Calculated properties

r²SCAN run on LaGdAl2O6 in R32 finished: volume per atom = 11 Å3/atom
r²SCAN+rVV10 run on cubic Sr3La5In8 in Pm-3m finished: volume per atom = 31 Å3/atom
r²SCAN run on orthorhombic Cs2LiVO4 in Cmc21 finished: volume per atom = 19 Å3/atom [expt.: volume = 19.02 Å³/atom (diffraction)]
r²SCAN run on tetragonal molybdenum monoboride in I41/amd finished: volume per atom = 10 Å3/atom [expt.: volume = 10.23 Å³/atom (diffraction)]